Computed values

Calculations on CuSr in P63/mmc, No. 194 with r2SCAN+rVV10 yield an intraband plasma frequency maximised over crystal directions of 4.11 eV and a difference between the maximum and minimum plasma frequencies of 0.28 eV.

With HSE06, we obtain for NaSCN in R3m, No. 160 a total magnetic moment per atom of 0.00 Bohr magnetons per atom.

Calculations on Bi2SrLi4 in P63/mmc, No. 194 with r2SCANh yield a volume per atom of 24.6 Å3/atom.

Calculations on ordered K0.5Na0.5ZnP in Pmma, No. 51 with r2SCAN+rVV10 (remark: without LO-TO splitting) yield a highest phonon wavenumber at q = 0 (without LO–TO splitting) of 365 cm^-1.

Calculations on YbNiAl in P-62m with the Hubbard-I limit (on PBEsol, with multiplets scaled to measurement) yield a f-ion valence in the Hubbard-I approximation of 3 and an energy cost of promoting an electron from the occupied bands into the f states within Hubbard-I of 0.7 eV.

Calculations on AlC2N3 in Ama2 with rev-vdW-DF2 yield a total magnetic moment per atom of 0.00 Bohr magnetons per atom.

With r2SCAN, we obtain for CsCo2Sb2 in I4/mmm a total magnetic moment per atom of 0.00 Bohr magnetons per atom.

With r2SCAN+rVV10, we obtain for HfRb2I6 in P4/mnc, No. 128 a total magnetic moment per atom of 0.00 Bohr magnetons per atom.

Calculations on TaHgS2 in P-6m2, No. 187 with r2SCAN yield an E_form of -0.90 eV/atom.

With linear response in PBEsol, we obtain for Hf3Si2 in P4/mbm an electron-phonon coupling constant λ of 0.38.

With HSE06, we obtain for RbHTe in P63mc, No. 186 a calculated energy gap of 3.31 eV.

With r2SCAN, we obtain for Ca3K2Si3O10 in P-1, No. 2 a total magnetic moment per atom of 0.00 Bohr magnetons per atom.